DFT results

Cd₂ZnS₃ (Cm, #8)
functional: HSE06+SOC
calculated maximum gap around the Fermi energy: 2.460 eV
calculated energy separation between the highest filled and lowest empty states: 2.460 eV

SrMg₂Ti₂O₇ (Imm2, #44), Srᵢ⁰, simulation box of 24 atoms
functional: SOGGA
remark: doubtful: the moment doesn't fit the electron count, so bands are partly filled on this k-mesh
calculated maximum gap around the Fermi energy: 1.938 eV
calculated energy separation between the highest filled and lowest empty states: 0.000 eV

PbCd4S3Se2 (C2/m), Cl substituting for Se, 1 in 10
functional: r2SCAN
remark: doubtful: the k-points may have missed a band edge, or a crossing of bands
calculated maximum gap around the Fermi energy: 0.877 eV
calculated energy separation between the highest filled and lowest empty states: 0.000 eV

SrNiTeO₆ (P312, #149)
functional: r2SCAN
calculated maximum gap around the Fermi energy: 1.699 eV
calculated energy separation between the highest filled and lowest empty states: 1.699 eV

ZnGa₂SSe₃ (P1, #1), Hg_{Zn}, 1 out of 5
functional: HSE06
calculated maximum gap around the Fermi energy: 2.525 eV
calculated energy separation between the highest filled and lowest empty states: 2.525 eV

CoI₃ (C2/m, #12), V_{I}⁰ (site 1 of 2), simulation box of 32 atoms
functional: DD-r2SCANH
remark: doubtful: the run may have ended in a false, metastable or unconverged electronic or spin state
calculated maximum gap around the Fermi energy: 1.122 eV
calculated energy separation between the highest filled and lowest empty states: 1.122 eV
largest on-site spin moment: 1.676 μB

CaH₄SeO₆ (C2/c, #15)
functional: optB88-vdW
calculated maximum gap around the Fermi energy: 2.963 eV
calculated energy separation between the highest filled and lowest empty states: 2.963 eV

Sr3V2O8 (R-3m), Pb substituting for Sr (10-fold site), 1 in 6
functional: PBEsol
calculated maximum gap around the Fermi energy: 3.509 eV
calculated energy separation between the highest filled and lowest empty states: 3.509 eV
experiment: undoped Sr3V2O8 (R-3m): optical gap 3.75 eV (powder, diffuse reflectance edge)